## Ag6Mo10O33 [P-1, #2], geometry optimized at the r²SCAN-D4 level
r²SCAN results
remark: of the electrons alone, at long wavelengths
optical refractive index: 2.26
birefringence Δn: 0.167

## wakefieldite (YVO4)
BLYP results
top Γ-point phonon frequency ν_max with the long-range dipole-dipole (LO-TO) correction: 908 cm⁻¹

## Ga4SnSe7 [Pc, #7]
LAK results
formation energy per atom: -0.7 eV atom⁻¹

## kyawthuite (BiSbO4)
rVV10 results
formation energy per atom: -1.5 eV atom⁻¹

## Zr2Ga [I4/mcm]
optB88-vdW results
formation energy per atom: -0.5 eV atom⁻¹
measured: formation enthalpy = -0.553 eV per atom (give or take 0.022, by direct synthesis calorimetry)

## B2 YAu
rev-vdW-DF2 results
formation energy per atom: -0.9 eV atom⁻¹

## cubic Laves phase GdIr2
r²SCAN results
lattice parameter a: 7.565 Å
measured: a = 7.55 Å (C15 Cu2Mg type)

## m-GaTe
vdW-DF-cx results
lattice parameter a: 17.222 Å
b lattice parameter: 4.102 Å
lattice parameter c: 10.406 Å
β angle: 103.35 deg
measured: a = 17.404, b = 4.077, c = 10.456 Å (on the paper's own axes)

## corundum-type Cr2O3
PBE+U results
lattice parameter a: 5.025 Å
lattice parameter c: 13.749 Å
measured: a = 4.954, c = 13.584 Å (hexagonal)

## Ag [Fm-3m]
AM05 results
second-order elastic constant C33: 141 GPa
second-order elastic constant C44: 54.4 GPa
second-order elastic constant C66: 54.4 GPa
measured: C44 = 46.12 GPa (fcc, single crystal, 300 K)

## Re2P [Pnma, #62]
r2SCAN+D4 results
formation energy per atom: -0.3 eV atom⁻¹

## rock salt YbS [Fm-3m, #225]
rVV10 results
second-order elastic constant C33: 169 GPa
second-order elastic constant C44: 37.6 GPa
second-order elastic constant C66: 37.6 GPa

## delafossite CuFeO2 [R-3m, #166]
BEEF-vdW results
Fe spin magnetic moment ms: 3.70 μ_B
measured: ordered moment = 4.4 μB (delafosite, for Fe)

## cubic Laves phase CePt2
HSEsol results
Ce spin magnetic moment ms: 1.00 μ_B

## Co2VGa [Fm-3m, #225]
r2SCAN+D4 results
net magnetization: 0.5 μ_B/atom
measured: saturation moment per atom = 0.4825 μB (L2_1 cubic full Heusler, 0 K, vibrating sample magnetometry)

## LiCuVO4 [Imma, #74]
r²SCAN results
Cu spin magnetic moment ms: 0.67 μ_B
measured: ordered moment = 0.31 μB (orthorhombically distorted inverse spinel, single crystal, for Cu, elastic neutron diffraction)